| crystal | symmetry | system | method | remark | result | measured |
|---|---|---|---|---|---|---|
| C3Si | P3m1, no. 156 | - | PET-OMat-S (machine-learned potential) | - | lowest optical phonon at the zone centre (negative if imaginary) 327.7 cm⁻¹ | - |
| Ti2NbVO8 | Pmmm | - | DFT (PBEsol) | - | net moment 0.14 μB per atom | - |
| Cd3ZnI8 | - | sheet | DFT-LDA | - | electron affinity 4.09 eV | - |
| CdMnSe2 | R-3m, no. 166 | (0001) biaxial strain, ε = +2.4% | DFT (PBEsol) | - | density of states within about 0.4 eV of the Fermi level 0.159 states/eV per atom; largest spin moment on one atom 4.224 μB; energy relative to the unstrained cell 6.986 meV/atom; mean in-plane stress, positive in tension 2.372 GPa | - |
| tetragonal LaVO4 | - | (100) biaxial strain, ε = +1% | DFT (r2SCAN) | - | lattice constant c 6.615 Å; density 4.559 g/cm³; mean distance to the nearest neighbour 1.842 Å; shortest distance from La to its first shell of neighbours 2.456 Å; longest distance from La to its first shell of neighbours 2.582 Å; strain normal to the (100) plane -0.581 % | unstrained LaVO4 (I41/amd): a = 7.458, c = 6.542 Å (X-ray diffraction) |
| InGaAlAs3 | P3m1 | - | PET-MAD-S 1.6 (machine-learned potential) | - | bulk modulus 62 GPa | - |
| RuCoPtSi6 | P3m1 | - | PET-OMat-S (machine-learned potential) | - | energy of formation -0.40 eV per atom | - |
| Al3GaAs4 | P-43m | +4.5% biaxial strain in the (111) plane, other dimensions held | DFT (PBE) | - | hole mass (harmonic mean over directions) 0.127 m_e; energy relative to the unstrained cell 44.31 meV/atom; mean in-plane stress, positive in tension 6.014 GPa | - |
| Sb4S2TeSeI4 | Pm, no. 6 | sheared by +3.6% between the [010] and [100] axes | PBE+D3(BJ) | - | hole mass (harmonic mean over directions) 1.700 m_e; energy relative to the unstrained cell 0.789 meV/atom; shear stress 0.233 GPa | - |
| InNa3O2 | Pmmm, no. 47 | - | DFT-LDA | - | density of states within about 0.4 eV of the Fermi level 0.241 states/eV per atom | - |
| Ti3SiO8 | C2/m | on the lattice of Sn3SiO8 | DFT (r2SCAN) | - | hole mass (harmonic mean over directions) 2.100 m_e | - |
| Ta2Zr3Al | R32, no. 155 | - | DFT (PBEsol) | - | density of states within about 0.2 eV of the Fermi level 1.075 states/eV per atom | - |
| Sn5MgO6 | P4mm, no. 99 | - | LAK | - | computed smallest direct gap 1.721 eV | - |
| Fe2Co2Pd | I4mm | +2.25% biaxial strain in the (100) plane | DFT-LDA | - | volume 11.6 Å³ per atom | - |
| Ga2InB3N6 | R3, no. 146 | under 3 GPa | DFT-LDA | - | computed smallest direct gap 1.720 eV | - |
| Sn4HfGe3 | P3m1 | - | DFT-LDA | - | energy of formation 0.27 eV per atom | - |
| YScCoNi | Pmc21, no. 26 | - | SevenNet-0 (machine-learned potential) | doubtful: it relaxed to a cell whose proportions differ from the given one's by over 8% | energy of formation -0.36 eV per atom | - |
| NaS2 | I-42d, no. 122 | - | vdW-DF-C09 | doubtful: it includes the strain energy of another functional's geometry | energy of formation -0.81 eV per atom | formation enthalpy = -210 kJ/mol (powder, 298.15 K, experimental value quoted from the National Bureau of Standards tables) |
| ScCd2VO6 | P4/mmm | - | PBE+U | doubtful | density of states within about 0.2 eV of the Fermi level 0.016 states/eV per atom | - |
| cubic perovskite KNiF3 | Pm-3m | -1.2% uniaxial strain along [110] | mBJ | - | net moment 0.00 μB per atom | - |
| In4P2AsSb | Pmm2, no. 25 | - | SevenNet-l3i5 (machine-learned potential) | - | shear modulus (Hill average) 23.79 GPa; Young's modulus (Hill average) 61.02 GPa | - |
| MnZn3 | P4/mmm, no. 123 | +2.25% equibiaxial strain in (100), other strain components zero | PET-OMat-S (machine-learned potential) | doubtful | energy relative to the unstrained cell 7.579 meV/atom; mean in-plane stress, positive in tension 1.638 GPa | - |
| TaMo3S8 | - | 2D slab | DFT (r2SCAN) | - | density of states within about 0.2 eV of the Fermi level 0.239 states/eV per atom | - |
| α-quartz SiO2 | - | (0001) biaxial strain, ε = -1% | HSE06@PBE | - | computed band gap 7.85 eV | unstrained SiO2 (quartz, P3121): band gap = 9.0 eV (approximate) |
| Ba3B2As4 | P212121, no. 19 | under 2 GPa | DFT (r2SCAN) | - | mean electron mass 0.70 electron masses | - |
| rock-salt TiC | - | - | LAK | - | Poisson's ratio (Hill average) 0.203; longitudinal speed of sound in a polycrystal 10.33 km/s; transverse speed of sound in a polycrystal 6.304 km/s; elastic Debye temperature 951.1 K | Poisson's ratio = 0.19, longitudinal speed of sound = 10.03 km/s (298 K), transverse speed of sound = 6.1 km/s (ceramic, 96% dense, pulse-echo ultrasonic), Debye temperature = 923 K |
| Zr3Hf3N8 | Imm2, no. 44 | - | DFT-LDA | doubtful: it includes the strain energy of another functional's geometry | energy of formation -1.91 eV per atom | - |
| Cr4MoN5 | P-6m2, no. 187 | - | DFT-LDA | - | density of states within about 0.2 eV of the Fermi level 0.671 states/eV per atom | - |
| Sr2HfTiO6 | Fm-3m | +2% biaxial strain in the (001) plane | DFT (PBEsol) | doubtful | energy relative to the unstrained cell 11.50 meV/atom | - |
| Ge4STeSe2 | Pm, no. 6 | -1.5% equibiaxial strain in (001), other strain components zero | rVV10 | - | mean electron mass 0.25 electron masses | - |
| MgSnN2 | R3m, no. 160 | - | PET-OMAD-S (machine-learned potential) | without LO-TO splitting | top optical phonon 661 cm⁻¹ | - |
| In2Ga2As3Sb | Pm | - | DFT (PBEsol) | - | lattice constant a 5.956 Å; lattice constant b 4.218 Å; lattice constant c 8.517 Å; density 5.553 g/cm³; mean distance to the nearest neighbour 2.528 Å; β of the conventional cell 90.09 ° | - |